Computed values

t-tellurium (10-11) surface, 14.8 Å film / MACE-MPA-0 (machine-learned potential) (remark: doubtful) / surface energy: 0.38 J/m²
Mg4 Se3 Te1 (010) surface (Cm), 10.7 Å film / DFT (PBEsol) / theoretical smallest direct gap: 2.439 eV
rock-salt barium sulfide / PBEsol+D3(BJ) / theoretical smallest direct gap: 2.037 eV [experiment: smallest direct gap 3.94 eV (NaCl structure, 2 K, at X)]
Cd1 Se2 Zn1 (11-20) surface (R3m), 4.2 Å film / DFT (PBE) / theoretical band gap: 2.09 eV [experiment: bulk Cd1 Se2 Zn1 (alloy, F-43m): band gap 2.1 eV (experimental value quoted from Adachi's 2009 compilation)]